Calculated properties

Formula; Symmetry; System; Functional; Remark; Atomic volume [Å^3/atom]; experiment
Pb₄CdS₃Se₂; I4mm; -; GGA-PBEsol; -; 25.7; -
2H-WSe₂; P6₃/mmc; -2% strain applied along the [0001] axis; GFN1-xTB (tight binding); -; 18.5; unstrained WSe2 (P63/mmc): volume = 20.26 Å³/atom (diffraction)
half-Heusler HfCoBi; -; -; GGA-PBEsol; -; 19.0; -
Cd₅AuAg₂; Immm; -; MACE-MPA-0 (machine-learned potential); doubtful: it relaxed to a cell whose proportions differ from the given one's by over 8%; 19.9; -
BaZn₂AgSi; I4mm; -; PET-OMAD-S (machine-learned potential); -; 21.0; -
TaPd₂Al; P4/mmm; -; MS0; -; 14.8; -
Cd₃HgS₂Te₂; R3m; -; Stillinger-Weber (force field); -; 29.1; -
Sc₂NiSb; Amm2; -; DFT-LDA; -; 18.8; -